Simulation summary

Crystal & Symmetry & System & Theory & Remark & Calculated VBM–CBM gap [eV] & measured \\
\hline
CdZnSe2 & P63mc & - & B3LYP & - & 1.9 & CdZnSe2 (alloy, F-43m): band gap 2.1 eV (experimental value quoted from Adachi's 2009 compilation) \\
SrTiO3 & P4mm & - & GW (G₀W₀@PBE) & - & 3.4 & SrTiO3 (perovskite, Pm-3m): band gap 3.25 eV (ellipsometry) \\
Ta$_4$Nb$_2$C$_3$N$_3$ & P$\bar{6}$2m & 1 + 1 superlattice & DFT-PBEsol & - & 0.0 & - \\
WSeTe & - & sheet, two layers, turned 180°, Te over W & PBE+D3(BJ) & - & 0.8 & - \\
tin disulfide (SnS$_2$) & - & 2D slab, two layers, parallel, S over Sn & HSE06+D3(BJ) & - & 2.2 & - \\
Mg3P2 & P-3m1 & - & HSE06@PBE & - & 1.9 & Mg3P2 (Ia-3): band gap 1.6 eV (approximate value) \\
MoTeSe & R3m & - & GW (G₀W₀@PBE) & - & 0.8 & - \\
Pb$_5$SnS$_6$ & C2/m & - & DFT-PBE & - & 0.2 & - \\
CuPt-ordered In$_{0.5}$Ga$_{0.5}$P & R3m & - & HSE06@PBE & - & 1.2 & band gap 1.8 eV (CuPt-ordered, 298 K, approximate, spontaneously ordered sample) \\
ordered In$_{0.5}$Ga$_{0.5}$Te & - & 2D slab, two layers, parallel, Te over Te & PBE0+D3(BJ)-ATM & - & 2.4 & - \\
ScSbSeTe2 & - & sheet, two layers, turned 180°, Te over Se & hybrid DFT (HSE06) & doubtful: the step to a band edge, which was taken from another method's bands, may not hold here & 0.0 & - \\
ordered K$_{0.5}$Na$_{0.5}$LiTe & Pccm & 2 + 2 superlattice & SCAN & - & 3.0 & - \\
HfFeNi & Imma & 1 + 1 superlattice & LDA (VWN) & - & 0.0 & - \\
Si$_3$H & - & 2D slab, two layers, parallel, H over Si & PBE0@PBE & - & 2.2 & - \\
NaInSe$_2$ & I$\bar{4}$2d & - & PBE0 & - & 3.1 & - \\
ordered Hf$_{0.5}$Zr$_{0.5}$S$_2$ & P$\bar{3}$m1 & 1 + 1 superlattice & PBE0@PBE & doubtful: the step to a band edge, which was taken from another method's bands, may not hold here & 2.3 & - \\
indium monosulfide (InS) & - & 2D slab & hybrid DFT (HSE06) & - & 2.8 & - \\
InGa$_2$N$_3$ & Imm2 & - & GW (G₀W₀@PBE) & - & 1.2 & - \\
ordered W$_{0.5}$Mo$_{0.5}$Se$_{0.5}$S$_{0.5}$Te & P3m1 & 1 + 1 superlattice & HSE06@PBE & - & 1.0 & - \\
ordered Al$_{0.5}$In$_{0.25}$Ga$_{0.25}$P$_{0.5}$As$_{0.5}$ & R3m & 1 + 1 superlattice & PBE0 & doubtful: differences from other cells or methods may come from unequal k-meshes, smearings or other settings & 2.3 & - \\
ordered CdSe$_{0.5}$Te$_{0.5}$ & P3m1 & - & DFT-PBEsol & doubtful: the gap is so narrow that the bands may be crossed or inverted & 0.1 & - \\
LaBiTe$_2$F$_2$ & P3m1 & 1 + 1 superlattice & HSE06@PBE & doubtful: differences from other cells or methods may come from unequal k-meshes, smearings or other settings & 1.7 & - \\
ordered WS$_{1.5}$Se$_{0.5}$ & P3m1 & - & HSE06@PBE & - & 1.3 & - \\
AlAsS$_2$Se$_2$ & P$\bar{4}$ & - & r2SCAN+D3(BJ) & - & 1.4 & - \\